Calculated properties

hexagonal InZnZr (space group P6₃/mmc) by r2SCAN → average volume per atom 19.4 Å³/atom
monoclinic barium metaniobate (BaNb₂O₆) (space group C2/m), -1.6% uniaxial deformation along [001] by SevenNet-l3i5 (machine-learned potential) → average volume per atom 16.2 Å³/atom; vs observed: unstrained BaNb2O6 (P21/c): volume = 13.86 Å³/atom (diffraction)
tetragonal Ge₃RhSr (space group I4mm) by LDA → average volume per atom 19.4 Å³/atom
L21-AlNi₂Ti by PET-OMat-S (machine-learned potential) → average volume per atom 12.7 Å³/atom
cubic AgTi₃ (space group Pm3̄n) by r²SCAN-L → average volume per atom 16.9 Å³/atom; vs observed: AgTi3 (P4/mmm): volume = 17.31 Å³/atom (diffraction)
AlB2-type TiB2 (space group P6/mmm) by OFR2 → average volume per atom 8.5 Å³/atom; vs observed: volume = 8.55 Å³/atom (diffraction)
HfSn3O8 (space group I-42m) by r2SCAN → average volume per atom 11.4 Å³/atom
Sc3Ag2 (space group P-3m1) by PBEsol → average volume per atom 21.9 Å³/atom
YHBr2 (space group P63/mmc), -1.2% biaxial strain in the (0001) plane by PET-MAD-S 1.6+D3(BJ) (machine-learned potential) → average volume per atom 21.6 Å³/atom
tetragonal aluminum phosphide (AlP) (space group P4₂/mnm), +1.5% equibiaxial strain in (100) by r²SCAN+D3(BJ)-ATM → average volume per atom 21.5 Å³/atom
RuPdNi2 (space group P4/mmm) by HISS (remark: doubtful: a missing or small moment may come from starting with too little spin, or none) → average volume per atom 12.2 Å³/atom
hexagonal Hf₂NSc (space group P6₃/mmc), -2.4% uniaxial deformation along [112̄0] by r2SCAN → average volume per atom 17.4 Å³/atom